[DFT (PBEsol)] RuMo3Si8 (space group #65), uniaxial strain ε = -1% along [010]: V/N = 15 A^3/atom
[revPBE] ordered Mg0.25Cd0.75Se (space group #38), uniaxial strain ε = -1.5% along [100]: V/N = 30 A^3/atom
[SevenNet-l3i5 (machine-learned potential)] AgCu2In (space group R-3m), at 4.5 GPa: V/N = 15 A^3/atom
[DFT (PBE)] ordered MnS0.5Te0.5 (space group #11): V/N = 20 A^3/atom
[PET-OMat-S (machine-learned potential)] Li2PdIn (space group #216), uniaxial strain ε = +1% along [111]: V/N = 17 A^3/atom
[PET-MAD-S 1.6 (machine-learned potential)] scandium orthoaluminate (space group #160), uniaxial strain ε = +2% along [11-20]: V/N = 10 A^3/atom; vs experimental value: unstrained ScAlO3 (Pnma): volume 9.30 Å³/atom (diffraction)
[DFT (PBE)] La2Lu2Si3 (space group #187), at 1.5 GPa: V/N = 30 A^3/atom
[DFT (PBE)] HfZrO4 (space group P-4m2), -1.2% biaxial strain in the (100) plane: V/N = 11 A^3/atom
[DFT (PBE)] Mg2HfGeO6 (space group R3): V/N = 11 A^3/atom
[PET-OMat-S (machine-learned potential)] Ba2CoWO6 (space group Fm-3m): V/N = 14 A^3/atom; vs experimental value: volume 13.33 Å³/atom (diffraction)
[PBE+D3(BJ)] GeSi3O8 (space group C2/m): V/N = 8 A^3/atom
[DFT (PBE)] Sr2PbTi3O9 (space group #123), (001)-plane biaxial strain: -0.5%: V/N = 12 A^3/atom